DFT results

compound  symmetry  system  experiment  method  remark  result
rock salt lanthanum monoselenide(1 1 0) surface  -  12.8 Å slab  -  DFT-PBE  -  electronic DOS in a window of about ±0.2 eV centered on the Fermi energy 0.547 states/eV per atom
monoclinic indium gallium nitride (InGaN2)  Cm  -  -  DFT (LDA)  doubtful: it includes the strain energy of another functional's geometry  formation energy from the elements -0.48 eV/atom
cubic Si3Ge5  P-43m  -  -  DFT-PBE  doubtful  enthalpy of mixing ΔH_mix with respect to pure Fd-3m germanium and Fd-3m silicon 21.06 meV/atom
NaLiTa2O6  R3  -  -  DFT-PBE  -  theoretical largest Eg near the Fermi energy 3.370 eV; theoretical E_gap (HOMO-LUMO) 3.370 eV
MgZnO2  P3m1  (11-20) surface, 8.2 Å film  -  DFT-PBE  -  E_vac − E_CBM 3.61 eV
silver  -  (111)-oriented film, ~10 Å thick, outermost Ag replaced by Al  -  DFT-PBE  -  electronic DOS in a window of about ±0.2 eV centered on the Fermi energy 0.399 states/eV per atom
wurtzite aluminum nitride(10-10) surface  P63mc  16.2 Å slab  AlN (wurtzite, P63mc): electron affinity 1.9 eV (298 K)  PBEsol+D3  -  E_vac − E_CBM 2.88 eV
rhombohedral B2NP(11-20) surface  R3m  5.8 Å slab  -  PW91  -  E_vac − E_CBM 4.09 eV
trigonal Zn2SeTe  P3m1  -  -  PET-OMAD-S (machine-learned potential)  -  atomic volume 25.2 Å3/atom
monoclinic Sn2Ge2SeTe3  Pm  two-dimensional crystal, 2-layer stack  -  HSE06@PBE  doubtful: the step to a band edge, which was taken from another method's bands, may not hold here  theoretical bandgap energy 0.38 eV
NbReSi  P31m  neutral Si vacancy (6-fold site), 27-atom cell, from the pure elements  -  rev-vdW-DF2  doubtful: it includes the strain energy of another functional's geometry  ΔEf 1.07 eV
TiO2  Pnma  (001) surface, 18.1 Å film  TiO2 (rutile, P42/mnm): mean surface energy 2.2 J/m² (anhydrous surface)  DFT-PBEsol  -  surface energy γ 0.78 J m⁻²
tetragonal CuBiSeO(1 0 0) surface  P4/nmm  9.7 Å slab  bulk CuBiSeO (tetragonal ZrCuSiAs type, P4/nmm): band gap 0.8 eV (powder, 300 K, UV-Vis diffuse reflectance)  DFT-HSE06  -  theoretical bandgap energy 0.71 eV
monoclinic GeSi3  Pm  neutral vacant Si site (site 1 of 9), supercell size: 24 atoms  -  DFT-r2SCAN  -  average outward breathing displacement of the defect's nearest neighbours -0.032 Å; maximum change in position of a host atom 0.325 Å
monoclinic Sn3GeSi2N8  Pm  neutral vacant Si site (site 1 of 2), supercell size: 28 atoms  -  DFT-PBEsol  -  average outward breathing displacement of the defect's nearest neighbours 0.288 Å; maximum change in position of a host atom 0.596 Å
trigonal Al3NP2  P3m1  neutral vacant Al site (next to 3 N and 1 P), supercell size: 24 atoms  -  DFT-HSE06  doubtful: the moment doesn't fit the electron count, so bands are partly filled on this k-mesh  theoretical largest Eg near the Fermi energy 0.999 eV; theoretical E_gap (HOMO-LUMO) 0.000 eV; total spin moment per cell 1.998 μ_B; largest local magnetic moment (spin contribution) 0.392 μ_B
orthorhombic NiAl5 intermetallic  Cmmm  (1 0 0) surface plane, 5.9 Å slab  -  DFT-PBE  doubtful  electronic DOS in a window of about ±0.2 eV centered on the Fermi energy 0.578 states/eV per atom
cubic Sn4TeSe3  Pm-3m  -  -  PET-MAD-S 1.6 (machine-learned potential)  -  formation energy from the elements -0.36 eV/atom
CoNiSi2  Pmc21  (010) surface, 11.5 Å film  -  DFT-r2SCAN  -  work function 4.18 eV
trigonal CoPtNi intermetallic  P3m1  neutral antisite Ni on the Co sublattice, supercell size: 27 atoms, reference: pure elements  -  MACE-MPA-0 (machine-learned potential)  -  ΔEf 0.00 eV
TaNb2C3  Immm  (010) surface, 4.4 Å film  -  DFT-PBEsol  -  mean nearest-neighbour (NN) spacing 2.125 Å; slab thickness between the outermost nuclei 2.247 Å; min. internuclear distance 2.104 Å
B2 ZnCu  -  Li dopant on a Zn site, 1 out of 16  -  DFT-PBEsol  -  ΔE_sub 0.01 eV
β-bismuth monoiodide  -  -  formation enthalpy -13.33 kcal/mol (298 K)  PBE+D3(BJ)  -  formation energy from the elements -0.50 eV/atom
La2CdSi  Amm2  (010) surface, 9.1 Å film  -  DFT-PBE  -  electronic DOS in a window of about ±0.2 eV centered on the Fermi energy 1.186 states/eV per atom
Pt2Ge3  Pnma  (100) surface, 8.2 Å film  -  optB88-vdW  doubtful: it includes the strain energy of another functional's geometry  surface energy γ 1.62 J m⁻²
chalcopyrite ZnGeAs2  I-42d  (110) surface, 4.0 Å film  -  DFT (LDA)  -  surface energy γ 0.68 J m⁻²
CuPt-ordered GaInAs2(11-20) surface  -  4.2 Å slab  -  DFT-HSE06  -  E_vac − E_CBM 3.29 eV
Ba2IrO4  -  (001) film, about 13 Å thick (on the ordered crystal's own axes)  -  DFT-r2SCAN  -  theoretical bandgap energy 0.00 eV
trigonal K2As2SnS6  P-3  -  -  DFT (LDA)  -  mh* (harmonic average over directions) 1.065 m0
Bi2Sb2SeS3Te2  -  two-dimensional crystal  -  DFT-PBEsol  doubtful: the cell and its end members may not have kept one structure  mixing energy relative to isostructural BiSbSe2Te and BiSbS2Te sheets -0.437 meV/atom
monoclinic platinum nickel germanide (PtNiGe2)  P21/m  (0 1 0) surface plane, 7.2 Å slab  -  DFT-PBEsol  -  mean nearest-neighbour (NN) spacing 2.366 Å; slab thickness between the outermost nuclei 5.533 Å; min. internuclear distance 2.305 Å
cubic yttrium indium nitride (YIn3N4)  Pm-3m  -  -  WC  doubtful: it includes the strain energy of another functional's geometry  enthalpy of mixing ΔH_mix from the Fm-3m end members YN and InN 34.80 meV/atom